{"compound": "NaPbIrH₆", "space_group": "P3m1, #156", "method": "GGA-PBEsol", "volume per atom [Å³/atom]": 11.2}
{"compound": "Ta₄GaSiN₂", "space_group": "P6̄m2, #187", "system": "at the lattice parameters of V₄GaSiN₂", "method": "HSE06", "near-Fermi-level density of states (DOS, window half-width ≈ 0.2 eV) [states/eV per atom]": 0.355}
{"compound": "BaAg₂SiSe₄", "space_group": "I4̄2m, #121", "system": "+1.5% biaxial strain parallel to (001)", "method": "HISS", "volume per atom [Å³/atom]": 26.6}
{"compound": "GeSi₄C", "space_group": "Imm2, #44", "system": "at the lattice parameters of SnSi₄C", "method": "SCAN", "near-Fermi-level density of states (DOS, window half-width ≈ 0.2 eV) [states/eV per atom]": 0.029}
{"compound": "PtIn2", "space_group": "Fm-3m", "method": "r2SCAN-L", "near-Fermi-level density of states (DOS, window half-width ≈ 0.2 eV) [states/eV per atom]": 0.388, "⟨vF⟩ [10⁵ m/s]": 11.23}
{"compound": "Mg₂ScGe", "space_group": "P4/mmm, #123", "method": "LDA", "near-Fermi-level density of states (DOS, window half-width ≈ 0.2 eV) [states/eV per atom]": 0.343, "⟨vF⟩ [10⁵ m/s]": 6.709}
{"compound": "SO₃", "space_group": "P2₁/c, #14", "system": "+2% biaxial strain parallel to (010)", "method": "PET-OMAD-S+D3(BJ) (machine-learned potential)", "volume per atom [Å³/atom]": 13.8, "lab value": "unstrained SO3 (P21/c): volume = 13.78 Å³/atom (diffraction)"}
{"compound": "Sb3Se2", "space_group": "R-3m", "system": "-3.6% biaxial strain in the (0001) plane", "method": "r²SCAN", "near-Fermi-level density of states (DOS, window half-width ≈ 0.2 eV) [states/eV per atom]": 0.565, "mean in-plane normal stress in the tension-positive convention [GPa]": -2.582}
{"compound": "Ba₃PtAu₂P₃", "space_group": "R32, #155", "method": "HSE06", "volume per atom [Å³/atom]": 25.2}
{"compound": "In₃AlSbAs₃", "space_group": "R3m, #160", "method": "LC-ωPBE+SOC", "volume per atom [Å³/atom]": 27.1}
{"compound": "CsAuF₆", "space_group": "R3̄m, #166", "system": "-1% biaxial strain parallel to (0001)", "method": "r²SCAN", "remark": "without LO-TO splitting", "highest optical phonon frequency at Γ [cm^-1]": 629, "lab value": "unstrained CsAuF6 (R-3): highest zone-centre phonon = 640 cm⁻¹ (powder, infrared absorption)"}
{"compound": "LuGeNO₂", "space_group": "Imma, #74", "method": "GGA-PBEsol", "lowest q = 0 optical phonon frequency ν_opt (minus sign if imaginary) [cm^-1]": -131.2, "orientationally averaged electronic relative permittivity εr,∞": 6.161, "directionally averaged long-wavelength refractive index": 2.482}
{"compound": "Sc2AuAl", "space_group": "P4/mmm", "method": "GGA-PBEsol", "ΔHf [eV per atom]": -0.63}
{"compound": "Ga2AlP2Sb", "space_group": "I-4m2", "method": "r²SCAN", "remark": "without LO-TO splitting", "highest optical phonon frequency at Γ [cm^-1]": 415}
{"compound": "W₄S₅Se₃", "space_group": "P3m1, #156", "method": "rVV10+SOC", "calculated direct band gap [eV]": 0.315}
{"compound": "NaLi2As", "space_group": "R3m", "method": "RPA@r2SCAN", "remark": "doubtful: it includes the strain energy of another functional's geometry", "ΔHf [eV per atom]": -0.69}